monoclinic CuY2RbS6 in C2/m was studied in r2SCAN+rVV10, where its ΔHf equals -1.52 eV atom⁻¹.
orthorhombic SnInNaS4 in Pmma was studied in r2SCAN, where its ΔHf equals -0.85 eV atom⁻¹.
Within r2SCAN, orthorhombic calcium pentafluoroaluminate in Pnma is found to have a ΔHf of -4.03 eV atom⁻¹.
monoclinic zinc carbodiimide in Cm was studied in r2SCAN+D4, where its ΔHf equals -0.13 eV atom⁻¹.
YAuAl in P-6m2 was studied in r2SCAN, where its ΔHf equals -0.85 eV atom⁻¹.
Within PBE, trigonal HfSi3C4 in P3m1 is found to have a ΔHf of -0.12 eV atom⁻¹.
Hf5Mn6Fe4 in I41/a was studied in r2SCAN, where its ΔHf equals -0.16 eV atom⁻¹.
trigonal W2Ta2HfC5 in P3m1 was studied in r2SCAN, where its ΔHf equals -0.51 eV atom⁻¹.
Within r2SCAN, Zr5Al3 in I4/mcm is found to have a ΔHf of -0.43 eV atom⁻¹. In the lab, it shows a formation enthalpy of -384 kJ/mol (Knudsen effusion).
Within r2SCAN+rVV10, monoclinic BiCsSiS4 in P21/c is found to have a ΔHf of -0.97 eV atom⁻¹.
Within r2SCAN, Cs3RbAl4Cl16 in Pm is found to have a ΔHf of -2.08 eV atom⁻¹.
Within r2SCANh, rhombohedral VMnF6 in R-3 is found to have a ΔHf of -3.18 eV atom⁻¹.
Within r2SCAN+U, orthorhombic Mn2BaO8 in Fddd is found to have a ΔHf of -1.47 eV atom⁻¹.
Within r2SCAN, orthorhombic SrBaOI2 in Ima2 is found to have a ΔHf of -2.44 eV atom⁻¹.
Within r2SCAN, tetragonal FeSr2O3Br in P4/nmm is found to have a ΔHf of -2.53 eV atom⁻¹.
tetragonal copper monoxide in P42/m was studied in r2SCAN+rVV10, where its ΔHf equals -0.75 eV atom⁻¹. Experiment gives CuO (monoclinic, C2/c) a formation enthalpy of -157.3 kJ/mol, or -0.8152 eV/atom.